DFT results

Ba2 O6 Sn1 Ti1 (Fm3̄m, No. 225) by DFT (PBE) => volume 13.8 Å^3/atom
Hf1 Nb1 O4 (P4̄m2, No. 115) by DFT (PBEsol) => volume 10.6 Å^3/atom
Cd3 Mg1 S2 Se2 (Cm, No. 8), -3% (001) biaxial strain by PW91 => volume 26.5 Å^3/atom
Cd3 Ta1 (Pm3̄m, No. 221), +1% (001) biaxial strain by PET-OMat-S (machine-learned potential) => volume 20.1 Å^3/atom
W2MoReS8 (P3m1) by PBE+D3(BJ) => volume 17.2 Å^3/atom
Hf1 O8 Si2 Sn1 (Immm, No. 71) by DFT (PBEsol) => volume 10.1 Å^3/atom
beta-Ga₂O₃ (C2/m, No. 12), +1% (100) biaxial strain by DFT (PBEsol) => volume 10.7 Å^3/atom [experimental value: unstrained Ga2O3 (C2/m): volume 10.44 Å³/atom (273 K, diffraction)]
MnWO4 (P2/c), spins alternating (001) planes by DFT (PBEsol) => volume 11.1 Å^3/atom [experimental value: MnWO4 (P2/c): volume 11.58 Å³/atom (diffraction)]
Mg3 Se1 Te2 (Imm2, No. 44), uniaxial strain ∥ [100]: +1.5% by DFT (PBEsol) => volume 30.9 Å^3/atom
Mg1 S2 Se1 Zn2 (P3m1, No. 156), under an applied pressure of 2 GPa by r²SCAN+D4 => volume 20.8 Å^3/atom
Mo1 O12 W3 (P4/mmm, No. 123) by DFT (PBE) => volume 13.8 Å^3/atom
ferroelectric LiTaO3 (R3c), -2.4% biaxial strain in the (11-20) plane by DFT-LDA => volume 9.8 Å^3/atom [experimental value: unstrained LiTaO3 (R3c): volume 10.57 Å³/atom (293 K, diffraction)]
HfTiC2 (R-3m) by PET-OMat-S (machine-learned potential) => volume 11.4 Å^3/atom
In1 K1 P2 S7 (C2, No. 5) by r2SCAN meta-GGA => volume 25.6 Å^3/atom [experimental value: volume 24.74 Å³/atom (diffraction)]
C1 O4 Si1 (Imm2, No. 44) by TPSS => volume 12.6 Å^3/atom
trigonal BaSi₂ (P3̄m1, No. 164), -1.5% (0001) biaxial strain by PET-MAD-S 1.6 (machine-learned potential) => volume 25.0 Å^3/atom [experimental value: unstrained BaSi2 (P-3m1): volume 25.20 Å³/atom (diffraction)]